DFT results

Calculations on wurtzite CdS (P63mc) with GGA-PBEsol yield a cell volume per atom of 24.8 Å³ per atom. In the lab, it shows a volume of 25.12 Å³/atom (diffraction).
With GGA-PBE, we obtain for a carbon atom occupying a nitrogen lattice site (site 5 of 8) in GeSi2N4 (Pm) (sublattice concentration 1/16) a net spin magnetisation per cell of 1 μB and a maximum local spin moment of 0.351 μB.
With MACE-MPA-0 (machine-learned potential), we obtain for a neutral missing zinc atom (site 2 of 2) in Zn2CdO3 (P63mc) (36-atom supercell, referenced to the pure elements) an E_f of 4.57 eV.
Calculations on a (11-20)-oriented ordered Hg0.5Mg0.5Te surface (R3m) (t_film = 4.6 Å) with HSE06@PBE yield a theoretical bandgap of 2.64 eV.